{"compound": "SiO₂", "space_group": "I4₁/amd", "measured": "SiO2 (rutile (stishovite), P42/mnm): highest zone-centre phonon 967 cm⁻¹ (Raman scattering)", "method": "PBEsol", "remark": "without LO-TO splitting", "highest-frequency Γ mode without LO–TO splitting [cm^-1]": 922}
{"compound": "Ti₂Nb₂C₃", "space_group": "R3̄m", "method": "r2SCAN", "formation energy from the elements [eV atom⁻¹]": -0.77}
{"compound": "BaPtIrGe₂", "space_group": "I4̄m2", "method": "r2SCAN", "electronic DOS in a window of about ±0.2 eV centered on the Fermi energy [states/eV per atom]": 0.382}
{"compound": "Y₃NiAg₂", "space_group": "P4/mmm", "method": "MACE-MPA-0 (machine-learned potential)", "Hill-averaged shear modulus GH [GPa]": 26.97, "Hill-averaged Young's modulus [GPa]": 71.31, "elastic constant C11 [GPa]": 105.7, "elastic constant C12 [GPa]": 44.38, "elastic constant C13 [GPa]": 50.56, "elastic constant C33 [GPa]": 97.90}
{"compound": "RbAsS₃", "space_group": "Immm", "system": "cell parameters taken from CsAsS₃", "method": "PBEsol", "calculated electronic band gap [eV]": 1.16}
{"compound": "VFe₅S₈", "space_group": "Pm", "system": "(001) plane strained biaxially by -1.6%", "method": "r2SCAN", "unit-cell edge length a [angstrom]": 8.574, "b [angstrom]": 3.167, "lattice constant c [angstrom]": 8.838, "density [g/cm^3]": 4.572, "average nearest-neighbor distance [angstrom]": 2.193, "minimum distance from S to its nearest neighbors [angstrom]": 2.123}
{"compound": "Sn2BiScSe2S3", "space_group": "Cm", "system": "+1.2% biaxial strain in the (001) plane", "method": "GLLB-SC", "me* [m₀]": 0.25}
{"compound": "GeSbF₅", "space_group": "P1", "method": "HSE06+BSE", "exciton binding energy (lowest direct state) [eV]": 1.098, "lowest bright exciton energy [eV]": 4.509, "n at 589 nm including e–h interaction": 1.964}
{"compound": "RhCo₂CuAl₄", "space_group": "R3̄m", "method": "PET-OMat-S (machine-learned potential)", "volume per atom [Å^3/atom]": 12.5}
{"compound": "NbAg₅", "space_group": "P4/mmm", "method": "r2SCAN", "electronic DOS in a window of about ±0.2 eV centered on the Fermi energy [states/eV per atom]": 0.554}
{"compound": "Mn₆Zn₇", "space_group": "R3̄m", "method": "MACE-MPA-0 (machine-learned potential)", "remark": "not the ground state; without LO-TO splitting", "highest-frequency Γ mode without LO–TO splitting [cm^-1]": 317}
{"compound": "Cr₂PdTe₆", "space_group": "P3̄1m", "system": "under an applied pressure of 2 GPa", "method": "LDA", "net magnetic moment μ [μ_B/atom]": 0.54}
{"compound": "Sc₄FeAl₃", "space_group": "P4/mmm", "system": "(001) plane strained biaxially by +2.4%", "method": "r2SCAN", "remark": "doubtful", "strain energy Es [meV atom⁻¹]": 6.906}
{"compound": "KCoO₂", "space_group": "P6₃/mmc", "method": "AM05", "elastic constant C33 [GPa]": 253.8, "elastic constant C44 [GPa]": 67.71, "Voigt-Reuss-Hill Poisson ratio ν_VRH": 0.255, "polycrystalline P-wave velocity [km s⁻¹]": 7.050, "transverse sound velocity vt of the polycrystalline aggregate [km s⁻¹]": 4.045, "Debye temperature (elastic) [K]": 603.5}
{"compound": "In₂Si₂O₇", "space_group": "C2/m", "system": "ε_[001] = +0.8%, uniaxial", "method": "HSE06+BSE", "n at 589 nm including e–h interaction": 1.893}
{"compound": "Rb₂NbBr₄I₂", "space_group": "I4/mmm", "method": "MS2", "electronic DOS in a window of about ±0.2 eV centered on the Fermi energy [states/eV per atom]": 1.033}